DFT results

crystal & symmetry & method & bulk modulus B [GPa] & expt. \\
\hline
D03-ordered Fe$_{3}$Al & - & PBE+D3 & 189 & bulk modulus 147 GPa (sound velocities) \\
spodumene (LiAlSi$_{2}$O$_{6}$) & - & r2SCAN+D4 & 150 & bulk modulus 123.5 GPa (spodumene, single crystal, 298 K, adiabatic) \\
rock-salt SrO & - & optB86b-vdW & 92 & bulk modulus 91.2 GPa (adiabatic) \\
rutile FeF2 & P42/mnm & r2SCAN+D4 & 113 & bulk modulus 100 GPa \\
zinc-blende AlAs & - & r²SCAN & 76 & bulk modulus 77 GPa (zincblende) \\
fcc Ir & Fm-3m, #225 & r²SCAN & 380 & bulk modulus 364 GPa \\
Cd2SiO4 & Fddd & HSE06, Reuss's bound, as under hydrostatic pressure & 114 & bulk modulus 119.2 GPa (single crystal, 298 K, single-crystal X-ray diffraction in a diamond-anvil cell to 9.51 GPa) \\
spinel-type K$_{2}$Zn(CN)$_{4}$ & - & optB88-vdW & 20 & - \\
BN & F-43m, #216 & revTPSS & 379 & bulk modulus 400 GPa (zinc blende, 300 K) \\
C54 TiSi2 & Fddd & MS2 & 151 & bulk modulus 148.9 GPa (single crystal, Hill average of Nakamura's measured elastic constants) \\
Ti$_{2}$InC MAX phase & - & PBE+D3 & 141 & bulk modulus 148 GPa (MAX phase) \\
bcc Fe & Im-3m, #229 & revPBE & 180 & bulk modulus 168.3 GPa (bcc) \\
K$_{2}$Cd(CN)$_{4}$ & Fd-3m, #227 & r2SCAN+D3 & 18 & - \\
AlB2-type TaB$_{2}$ & P6/mmm, #191 & AM05 & 324 & bulk modulus 336.3 GPa (AlB2-type hexagonal, powder, equation of state from high-pressure X-ray diffraction) \\
Na2Mg(CO3)2 & R-3 & BEEF-vdW, Reuss's bound, as under hydrostatic pressure & 58 & bulk modulus 68.6 GPa (single crystal, synchrotron single-crystal XRD in a diamond-anvil cell) \\
geikielite (MgTiO3) & R-3 & LDA, under hydrostatic pressure & 185 & bulk modulus 161 GPa (single crystal, high-pressure single-crystal X-ray diffraction) \\
Cr2GaC & P63/mmc & revPBE & 153 & bulk modulus 188 GPa (powder, synchrotron XRD in a diamond anvil cell to 50 GPa) \\
CuMnO$_{2}$ & C2/m, #12 & HSE & 120 & bulk modulus 116 GPa (monoclinic distorted delafossite, powder, synchrotron XRD in diamond anvil cell) \\
beta-GaS & P63/mmc & LDA, Reuss's bound, as under hydrostatic pressure & 29 & bulk modulus 37 GPa \\
hcp Tc & P6$_{3}$/mmc, #194 & r2SCAN+D4 & 324 & bulk modulus 278 GPa (hcp, polycrystal, 298 K) \\
spherocobaltite (CoCO$_{3}$) & - & vdW-DF2 & 111 & bulk modulus 125 GPa \\
h-LuMnO$_{3}$ & P6$_{3}$cm, #185 & PET-OMat, Reuss's bound at 300 K, on a structure that the potential relaxed and DFT didn't & 150 & - \\
Ca$_{3}$Ga$_{3}$TaSi$_{2}$O$_{14}$ & P321, #150 & HSE06+D3 & 116 & - \\
perovskite SmScO$_{3}$ & - & HSE06+D3 & 187 & - \\
rock-salt NaCl & Fm-3m, #225 & PBEsol, Reuss's bound at 300 K, on the crystal relaxed again in that & 22 & bulk modulus 24 GPa (NaCl structure, 298 K, adiabatic) \\
rock-salt YS & Fm-3m & HSE06+D3 & 112 & bulk modulus 93 GPa \\
Mn3O4 & I41/amd & LAK, Reuss's bound, as under hydrostatic pressure & 135 & bulk modulus 134 GPa (tetragonal spinel, powder, high-pressure XRD) \\
HgTe & F-43m, #216 & LAK & 34 & bulk modulus 42.2 GPa (quoted from Landolt-Börnstein) \\
rutile ZnF2 & P42/mnm & BLYP, Reuss's bound, as under hydrostatic pressure & 88 & bulk modulus 109.57 GPa (rutile, 298 K, isothermal, Hill average of single-crystal constants, ultrasonic pulse) \\
half-Heusler ZrCoSb & - & r2SCAN+rVV10 & 150 & bulk modulus 135 GPa \\
Cs$_{2}$CuCl$_{4}$ & Pnma, #62 & r2SCAN0 & 14 & bulk modulus 15 GPa \\
diamond-cubic Ge & Fd-3m, #227 & r2SCAN+rVV10 & 74 & bulk modulus 74.9 GPa (diamond, 0 K) \\